Sc5Ge2 [C2/c]
functional: r²SCAN+rVV10
mass density: 4.07 g/cm³
energy relative to competing phases: 62 meV atom⁻¹
cohesive energy per atom: 4.82 eV per atom
DOS at the Fermi level: 0.59 per eV per atom

Pd₆Ag₂S [Fm3̄m]
functional: r2SCAN
G-modulus: 23 GPa
Young's modulus of elasticity: 66 GPa

BaPtSi₃ [I4mm]
functional: r2SCAN
formation energy from the elements: -0.64 eV per atom

CaYO2(O2) [Cm], (11-2) surface
functional: r2SCAN
remark: may be polar
E_surf: 0.77 J m-2

RbAu₂Sb₂ [C2/m]
functional: r²SCAN+rVV10
G-modulus: 24 GPa
Young's modulus of elasticity: 62 GPa

Zr₄O(101̄1) [R3̄]
functional: r²SCAN+rVV10
vacuum work function: 3.34 eV

potassium tantalum oxide (KTaO₃) [Pm3̄m]
functional: r2SCAN
formation energy from the elements: -2.94 eV per atom
measured: formation enthalpy = -1408 kJ/mol (perovskite, powder, calorimetry)

CaNi₃Sb₂ [C2/m]
functional: r2SCAN
remark: the magnetic order is undecided
magnetic moment: 0.00 μB per atom

CeRu₂CP(112) [Cmcm]
functional: r2SCAN
E_surf: 1.42 J m-2

YIn3N4 [Cm]
functional: r2SCAN
G-modulus: 45 GPa
Young's modulus of elasticity: 121 GPa

thallium cadmium trichloride (TlCdCl₃) [Pnma]
functional: HSE06+D3
cell volume per atom: 26.4 A^3/atom
measured: volume = 26.44 Å³/atom (diffraction)

monoclinic Nb₆C₅, neutral point defect V_C
functional: r2SCAN
change in total supercell magnetisation on introducing a vacancy: 0.00 μB

AgCuZnSiTeS3 [P1], (101) surface
functional: r2SCAN
E_surf: 0.42 J m-2

HgBeSe₂ [I4̄2d]
functional: r²SCAN+rVV10
magnetic moment: 0.00 μB per atom

M-fergusonite thulium orthoniobate
functional: HSE06
remark: 4f levels left out
calculated minimum direct band gap: 5.39 eV

Sc₅O₂ [R3̄m]
functional: r2SCAN
remark: the magnetic order is undecided
magnetic moment: 0.25 μB per atom

Cs₂ZrO(P₂O₇) [Pnma]
functional: r2SCAN
cell volume per atom: 19.7 A^3/atom

zirconium trisulphide (ZrS₃) [P2₁/m], (001) slab
functional: HSE06, as a correction to r²SCAN+rVV10
HSE06-calculated ionization energy (IE): 6.47 eV
HSE06 electron affinity: 4.60 eV

c-boron monophosphide, spin-unpolarized
functional: r2SCAN
mass density: 2.97 g/cm³
cohesive energy per atom: 5.27 eV per atom
measured: BP (sphalerite, F-43m): density = 2.9 g/cm³ (low-temperature form); BP (zincblende, F-43m): cohesive energy = 5.2 eV per atom

La2AgN [Cmcm]
functional: r2SCAN
cell volume per atom: 22.8 A^3/atom

Heusler Rh₂MnGe(111)
functional: r2SCAN
E_surf: 1.86 J m-2

ZrAg₂Si₂(112) [I4/mmm]
functional: r2SCAN
E_surf: 0.86 J m-2

2H-tungsten(IV) selenide
functional: optB88-vdW
cell volume per atom: 21.2 A^3/atom
measured: volume = 20.26 Å³/atom (diffraction)

Ba2ZnTeO6 [R-3m], (01-12) surface
functional: r2SCAN
valence band maximum below the vacuum level: 4.66 eV